DFT results

1. Pb2Ti4O9F2 in C2/m: DD-r²SCANH calculated widest gap near the Fermi level 4.215 eV, calculated gap between filled and empty levels 4.215 eV [experiment: band gap 3.0 eV (powder, UV-visible diffuse reflectance)]
2. ordered KLi2As0.5Sb0.5 in Pmm2, Ge incorporated on the Sb sublattice (Ge_Sb), site fraction 1/4: DD-PBE0 (remark: doubtful) calculated widest gap near the Fermi level 0.819 eV
3. ordered In0.375Al0.625P in R3m, S incorporated on the P sublattice (S_P) (site 1 of 8), site fraction 1/24: hybrid DFT (HSE06) calculated widest gap near the Fermi level 1.692 eV, calculated gap between filled and empty levels 0.000 eV
4. Pb6Se5Te in C2/m, neutral vacancy on the Pb sublattice (V_Pb) (site 1 of 2), periodic cell with 36 atoms: rVV10 calculated widest gap near the Fermi level 0.532 eV, calculated gap between filled and empty levels 0.000 eV
5. ordered Sn0.75Ge0.25O2 in Cm, neutral vacancy on the Sn sublattice (V_Sn) (site 2 of 3), periodic cell with 36 atoms: DFT (r2SCAN) calculated widest gap near the Fermi level 1.339 eV, calculated gap between filled and empty levels 0.184 eV
6. Cd3Hg2Se5 in Imm2: hybrid DFT (HSE06) calculated widest gap near the Fermi level 0.778 eV, calculated gap between filled and empty levels 0.778 eV
7. SiTeI in C2/m: HSE06+D3(BJ) (remark: doubtful: differences from other cells or methods may come from unequal k-meshes, smearings or other settings) calculated widest gap near the Fermi level 1.790 eV, calculated gap between filled and empty levels 1.790 eV
8. BaMgAsH in P3m1, Se substituting for As, 1 in 9: TASK calculated widest gap near the Fermi level 2.883 eV, calculated gap between filled and empty levels 0.000 eV
9. ordered Sn0.5Si0.25Ge0.25O2 in C2, neutral Sn self-interstitial (Sn_i), periodic cell with 24 atoms: mBJ calculated widest gap near the Fermi level 2.449 eV, calculated gap between filled and empty levels 2.449 eV
10. K2NiF4-type Ca2SiO4 in I4/mmm: r²SCAN+D3(BJ) calculated widest gap near the Fermi level 4.905 eV, calculated gap between filled and empty levels 4.905 eV
11. As2Se3 in C2/m: DFT-LDA calculated widest gap near the Fermi level 0.590 eV, calculated gap between filled and empty levels 0.590 eV [experiment: As2Se3 (amorphous): optical gap 1.8 eV (300 K, optical absorption)]
12. ordered In0.5Al0.5P0.5As0.5 in I2_12_12_1, neutral F interstitial (F_i), periodic cell with 32 atoms: DFT (PBEsol) calculated widest gap near the Fermi level 1.103 eV, calculated gap between filled and empty levels 0.000 eV
13. BaBOF3 in P21/c, Se substituting for F (site 2 of 3), 1 in 24: r²SCAN+D3(BJ)-ATM (remark: doubtful: the cell isn't fully relaxed) calculated widest gap near the Fermi level 4.443 eV, calculated gap between filled and empty levels 0.629 eV
14. Sb4O5Cl2 in P2_1/c, S incorporated on the Cl sublattice (S_Cl), site fraction 1/8: hybrid DFT (HSE06) calculated widest gap near the Fermi level 2.224 eV, calculated gap between filled and empty levels 1.257 eV, net spin moment of the cell 1 μB, largest spin moment on one atom 0.416 μB [experiment: undoped Sb4O5Cl2 (monoclinic, P21/c): band gap 3.37 eV (powder, UV-vis diffuse reflectance)]
15. SrCuTeF in P4/nmm, Y incorporated on the Sr sublattice (Y_Sr), 25% Y doping: MGGAC calculated widest gap near the Fermi level 1.506 eV, calculated gap between filled and empty levels 0.250 eV
16. ordered AlP0.625Sb0.375 in Amm2, S incorporated on the P sublattice (S_P) (site 1 of 4), site fraction 1/20: r²SCAN+SOC calculated widest gap near the Fermi level 0.877 eV, calculated gap between filled and empty levels 0.000 eV
17. AgAlO2 (silver aluminum oxide) in P6_3/mmc, S incorporated on the O sublattice (S_O), site fraction 1/16: DFT (PBEsol) calculated widest gap near the Fermi level 1.501 eV, calculated gap between filled and empty levels 1.501 eV [experiment: undoped AgAlO2 (β, cristobalite type): band gap 2.95 eV]
18. TlCrC2O6 in R-3, neutral Cr interstitial, 30-atom cell: DFT (r2SCAN) (remark: doubtful) calculated widest gap near the Fermi level 0.917 eV, calculated gap between filled and empty levels 0.917 eV
19. BeCdHg6Se8 in P-42m, neutral Hg vacancy (site 3 of 3), 32-atom cell: hybrid DFT (HSE06) calculated widest gap near the Fermi level 0.590 eV, calculated gap between filled and empty levels 0.000 eV
20. ilmenite-type ZnTiO3 in R-3, As incorporated on the Ti sublattice (As_Ti), site fraction 1/8: hybrid DFT (HSE06) calculated widest gap near the Fermi level 2.784 eV, calculated gap between filled and empty levels 1.119 eV, net spin moment of the cell 1 μB, largest spin moment on one atom 0.197 μB [experiment: undoped ZnTiO3 (R-3): band gap 3.1 eV]
21. In4Ga3AlP8 in Pm, neutral Ga vacancy (site 2 of 3), 32-atom cell: r²SCAN+D3(BJ)-ATM (remark: doubtful: the moment doesn't fit the electron count, so bands are partly filled on this k-mesh) calculated widest gap near the Fermi level 0.955 eV, calculated gap between filled and empty levels 0.000 eV
22. Mg2InVO6 (magnesium indium vanadium oxide) in R3, Hf incorporated on the vanadium sublattice (Hf_V), site fraction 1/4: DFT (PBEsol) calculated widest gap near the Fermi level 2.049 eV, calculated gap between filled and empty levels 0.000 eV
23. delafossite LaCuO2 in R-3m: hybrid DFT (HSE06) calculated widest gap near the Fermi level 3.988 eV, calculated gap between filled and empty levels 3.988 eV
24. Hf2PtS6 (hafnium platinum sulfide) in P-3m1: DD-r²SCANH calculated widest gap near the Fermi level 1.560 eV, calculated gap between filled and empty levels 1.560 eV
25. Li4Ca2MgSi2N6 in C2/m, As incorporated on the N sublattice (As_N) (7-fold site), 5.56% As doping: DD-r²SCANH calculated widest gap near the Fermi level 4.740 eV, calculated gap between filled and empty levels 4.740 eV
26. In4Al3As7 in Imm2: SCAN calculated widest gap near the Fermi level 0.598 eV, calculated gap between filled and empty levels 0.598 eV
27. SrBiBS4 in P-1, neutral Sr vacancy, 28-atom cell: MS0 calculated widest gap near the Fermi level 1.966 eV, calculated gap between filled and empty levels 1.966 eV
28. α-NiMoO4: DFT (PBEsol) calculated widest gap near the Fermi level 0.904 eV, calculated gap between filled and empty levels 0.904 eV [experiment: band gap 2.35 eV (monoclinic alpha-NiMoO4, powder, UV-Vis absorption)]
29. Sr2AlBiO6 in P21/c, neutral O vacancy (site 2 of 3), 40-atom cell: DD-RSH-CAM calculated widest gap near the Fermi level 3.172 eV, calculated gap between filled and empty levels 3.172 eV
30. Sc3IrO6 (scandium iridium oxide) in R-3: DD-RSH-CAM calculated widest gap near the Fermi level 5.236 eV, calculated gap between filled and empty levels 5.236 eV
31. SrAlNbO5 (strontium aluminum niobium oxide) in C2/c, Zn incorporated on the Al sublattice (Zn_Al), site fraction 1/4: hybrid DFT (HSE06) calculated widest gap near the Fermi level 3.224 eV, calculated gap between filled and empty levels 0.855 eV, net spin moment of the cell 1 μB, largest spin moment on one atom 0.385 μB
32. orthorhombic LaYO3 in Pnma: AM05 calculated widest gap near the Fermi level 4.408 eV, calculated gap between filled and empty levels 4.408 eV